First-principles data

Within PBEsol, the (100) surface of germanium disulfide (space group Fdd2) (11.9 Å slab) (remark: doubtful: the cells may differ in a second way, such as a distortion that only some of them made, so their differences needn't come from the stated change) is found to have a calculated E_g (direct) of 1.740 eV.

The (100) surface of HgZn2S3 (space group Imm2) (3.9 Å film) was studied in PBEsol, where its calculated E_g (direct) equals 2.107 eV.

Within HISS+SOC, the (100) surface of Cs2SnHg2Te4 (space group C2/m) (8.1 Å film) is found to have a calculated E_g (direct) of 2.180 eV.

Within LDA, KCl₂ (space group C2/m) is found to have a calculated E_g (direct) of 2.859 eV.

Within HSE06, the (112̄0) surface of WAlN₂ (space group P3m1) (4.5 Å slab) is found to have a calculated E_g (direct) of 0.635 eV.

Within HSE06+D3, a sheet of LuSbI6 (space group C2) (2 layers) is found to have a calculated E_g (direct) of 3.339 eV.

Within HSE06, the (010) surface of In2Al2PSb3 (space group Cm) (8.7 Å film) is found to have a calculated E_g (direct) of 1.845 eV.

Within HSE06+D3(BJ), YInSe3 (space group P3m1) is found to have a calculated E_g (direct) of 1.467 eV and a direction-averaged hole mass m_h (harmonic mean) of 0.551 m₀.

The (112̄0) surface of FrScSe₂ (space group P6₃/mmc) (6.0 Å slab) was studied in N12-SX, where its calculated E_g (direct) equals 2.138 eV.

The (112̄0) surface of Ba₂AuP (space group R3̄m) (4.6 Å slab) was studied in HSEsol+SOC, where its calculated E_g (direct) equals 1.592 eV.

Within LDA, CuC₄NH₃I (space group P1̄) is found to have a calculated E_g (direct) of 0.781 eV. Experimentally, it has a band gap of 2.28 eV (powder, diffuse reflectance).

Within PBEsol+D3(BJ), the (010) surface of CuAlSTe (space group Cc) (11.9 Å slab) is found to have a calculated E_g (direct) of 1.493 eV.